| Compound | Symmetry | System | Theory | Remark | Result | measured |
|---|---|---|---|---|---|---|
| MnFe4SiB2 | C2/m | - | DFT-r2SCAN | - | net magnetic moment μ 1.44 μ_B/atom | MnFe4SiB2 (alloy, tetragonal Cr5B3 type, I4/mcm): saturation moment per atom 1.065 μB (5 K, SQUID magnetometry) |
| Nb₂NiAs | P2₁/m | (001) facet, NM calculation | DFT-r2SCAN | - | work function Φ 3.39 eV | - |
| Ti2SiAs3 | P-4m2 | - | DFT-r2SCAN | - | modulus of elasticity in shear 73 GPa; elastic modulus 184 GPa | - |
| In2TiO5 | Pnma | - | a search for hops corrected in HSE06 (with a learned potential, which alone relaxed some or all structures) | here with no correction for the supercell's size | activation energy for oxygen migration in all three dimensions by the vacancy mechanism, calculated with HSE06 1.10 eV | - |
| Ba₂CaO₃ | P-3m1 | Co in an interstitial position | DFT-r2SCAN | may include the filling of a band | Eb of one added Co atom -2.97 eV | - |
| ThRh3C | Pm-3m | - | r2SCAN+rVV10 | - | formation energy from the elements -0.44 eV atom⁻¹ | - |
| cubic antiperovskite Mg₃SbN | - | - | DFT-r2SCAN | - | formation energy from the elements -0.76 eV atom⁻¹ | - |
| NdMg5Ni | Cmcm | (001) surface | the study of adsorption in HSE06+D4 (starting from r2SCAN's structures) | - | energy change on chlorine adsorption using the HSE06 hybrid functional with Grimme's D4 dispersion -2.46 eV; HSE06-D4 adsorption energy of OH -1.90 eV; difference in adsorption energies (Cl minus OH) at the HSE06-D4 level -0.566 eV | - |
| Sr₃In₄O₉ | R32 | - | DFT-HSE06 | - | calculated band gap 3.03 eV | - |
| BeSnP₂ | I-42d | (116) facet | DFT-r2SCAN | - | γ_surf 1.07 J m-2 | - |
| nickeline (nickel arsenide) | - | (11-24) facet, NM calculation | DFT-r2SCAN | - | γ_surf 1.03 J m-2 | - |
| orthorhombic barium metasilicate | - | - | HSE06 with spin-orbit coupling where it matters, at 300 K | - | electron density-of-states effective mass (HSE06) 0.44 m0 | - |
| Ca3MoO6 | R-3 | (11-20) surface | HSE06, as a correction to r2SCAN | from the mean of two faces 0.7 eV apart | EA (HSE06) 2.14 eV; IP_HSE06 6.16 eV | - |
| ZrNbP | Pnma | - | DFT-r2SCAN | - | net magnetic moment μ 0.00 μ_B/atom | - |
| hexagonal gallium(III) sulfide | - | Ga-site Zn | r2SCAN, against HSE06's band edges | - | deepest defect energy level (above the VBM or below the CBM, whichever is closer) 0.86 eV; EA − EV of the dopant 0.86 eV | - |
| CeZr₁₁O₂₄ | P1 | - | DFT-r2SCAN | - | density ρ 5.85 g/cc; energy above the lowest-energy combination of other phases 21 meV/atom; cohesive energy 7.46 eV atom⁻¹ | - |